ZnPbGe4N2 (#187) was studied in HSE, where its density of states within about 0.2 eV of the Fermi level equals 0.360 states/eV per atom.
Within HSE, silicon dioxide (SiO2) (#182) (under uniaxial strain of -3% in the [1-100] direction) (remark: doubtful: the cells may differ in a second way, such as a distortion that only some of them made, so their differences needn't come from the stated change) is found to have a calculated smallest direct gap of 7.483 eV and a hole mass (harmonic mean over directions) of 1.870 m_e. When unstrained SiO2 (P42/mnm) is measured, the optical gap is 8.75 eV (single crystal, 290 K, optical absorption threshold).